DFT results

DFT (r2SCAN) predicts that Ti2Mo3WC3 [P3m1, #156] has a cell volume per atom of 12.5 A^3/atom. HISS+SOC gives BaZnOSe [P3m1, #156] a cell volume per atom of 22.8 A^3/atom. DFT (PBEsol) gives Ta2Ir [I4/mcm] a cell volume per atom of 17.1 A^3/atom. r2SCAN+rVV10 gives Fr3TeSe [P-6, #174] a cell volume per atom of 49.2 A^3/atom. hybrid DFT (HSE06) gives TiMoSi [Ima2, #46] a cell volume per atom of 14.6 A^3/atom. PET-OMat-S (machine-learned potential) predicts that SrCaBr2 [R-3m] (+3% uniaxial strain along [1-100]) has a cell volume per atom of 43.5 A^3/atom. DFT (PBEsol) predicts that KCdCl2Br [P4/mmm, #123] has a cell volume per atom of 28.9 A^3/atom. BEEF-vdW gives CuCNS [P63mc] a cell volume per atom of 18.1 A^3/atom. In the lab, CuCNS (Pbca) shows a volume of 16.53 Å³/atom (diffraction). MS0 predicts that HfSe2 [P21/c, #14] has a cell volume per atom of 23.3 A^3/atom. DFT (PBEsol) gives AgHg2InSe4 [I-42m, #121] (-1% biaxial strain in the (001) plane) a cell volume per atom of 27.9 A^3/atom. DFT (r2SCAN) gives B19 MoRh a cell volume per atom of 14.5 A^3/atom. DFT (PBEsol) predicts that BaSrHfS4 [P21/m] has a cell volume per atom of 27.8 A^3/atom.